perovskite F$_3$MgNa (Pnma), +1.5% biaxial strain in the (001) plane; PBEsol0; computed smallest direct gap: 9.877 eV
ZrSnSe4 (P-4m2), at 2 GPa; GGA-PBE; lattice constant a: 4.603 Å; lattice constant c: 7.068 Å; density: 5.830 g/cm³; mean distance to the nearest neighbour: 2.671 Å; shortest distance from Sn to its first shell of neighbours: 2.716 Å; longest distance from Sn to its first shell of neighbours: 2.716 Å
B2 AuZn (Pm-3m); GGA-PBEsol (remark: doubtful); mean Fermi velocity: 16.05 10⁵ m/s
Rb$_4$S$_4$Se (P$\bar{4}$3m); DFT-LDA; hole mass (harmonic mean over directions): 6.748 m_e
HgZn3S3Te (Cm), +0.75% uniaxial strain along [001]; r2SCAN meta-GGA; computed smallest direct gap: 0.413 eV
InTaCl8 (P2); PET-OMat-S+D3(BJ) (machine-learned potential); lowest optical phonon at the zone centre (negative if imaginary): 44.22 cm⁻¹
Ga$_3$Al$_2$N$_5$ (gallium aluminum nitride) (R3m); r2SCAN meta-GGA; computed smallest direct gap: 2.785 eV [experiment: Al0.4Ga0.6N (alloy, wurtzite, P63mc): band gap 4.22 eV (film, 295 K, optical transmission)]
CoGe$_2$IrSi$_2$ (R$\bar{3}$m); SevenNet-l3i5 (machine-learned potential) (remark: without LO-TO splitting); highest zone-center phonon frequency: 317 cm⁻¹
Na$_3$S$_3$Sb (R3c), at 6 GPa; GLLB-SC; hole mass (harmonic mean over directions): 0.665 m_e
B$_8$C$_4$LaNd (I4/mmm); DFT-LDA (remark: not the ground state); density of states within about 0.4 eV of the Fermi level: 0.712 states/eV per atom; spin polarisation near the Fermi level: 61.86 %; largest spin moment on one atom: 3.099 μB
FPbSbSn (Amm2); DFT-LDA (remark: doubtful); lowest optical phonon at the zone centre (negative if imaginary): -126.4 cm⁻¹
CrO$_8$RbSe$_2$ (P$\bar{3}$m1); PBE+U; net magnetic moment: 0.00 μB per atom
rutile TaO2 (P42/mnm); GGA-PBE; volume: 12.0 Å³ per atom [experiment: TaO2 (I41/a): volume 11.31 Å³/atom (diffraction)]
In$_{10}$GaSn intermetallic (C2); MACE-MPA-0 (machine-learned potential) (remark: without LO-TO splitting); highest zone-center phonon frequency: 108 cm⁻¹
TaVNb$_2$O$_{10}$ (tantalum vanadium niobium oxide) (P1), -4.5% biaxial strain in the (010) plane; GGA-PBE; lattice constant a: 5.262 Å; lattice constant b: 5.730 Å; lattice constant c: 6.347 Å; density: 5.202 g/cm³; mean distance to the nearest neighbour: 1.810 Å; shortest distance from Nb to its first shell of neighbours: 1.775 Å
Ru$_2$CoCu intermetallic (Pmmm), +3% biaxial strain in the (001) plane; GGA-PBEsol (remark: doubtful); longest distance from Co to its first shell of neighbours: 2.642 Å; strain normal to the (001) plane: -3.011 %